Computed values

DFT (PBEsol) run on SrAg₅ (space group P6/mmm) finished: volume per atom = 21 Å³/atom; vs measured: volume 21.47 Å³/atom (diffraction)
PET-OMat-S (machine-learned potential) run on WRuIr₂ (space group I4̄m2) finished: K_0 = 317 GPa
vdW-DF run on TiMo₅Ir₂ (space group P4̄m2) finished: average DOS within approximately ±0.2 eV of the Fermi level = 1.039 states/eV per atom
SevenNet-l3i5 (machine-learned potential) run on MoCoNi₂Al₂ (space group I4/mmm) finished: K_0 = 173 GPa
DFT (r2SCAN) run on TaP (space group I4₁md), +0.8% isotropic strain within the (001) plane finished: out-of-plane strain normal to (001) = -0.732 %
MACE-MPA-0 (machine-learned potential) run on LaNiAl₄Ge₂ (space group R3̄m), -1% isotropic strain within the (0001) plane (remark: without LO-TO splitting) finished: top zone-centre optical mode = 296 cm^-1
SevenNet-l3i5 (machine-learned potential) run on Cu₂ZnGeTe₄ (space group I4̄), uniaxial [100] strain of +2%, laterally clamped finished: softest optical mode frequency at q = 0 (negative if unstable) = 52.05 cm^-1
WC run on MgZnSi (space group P-62m) finished: volume per atom = 17 Å³/atom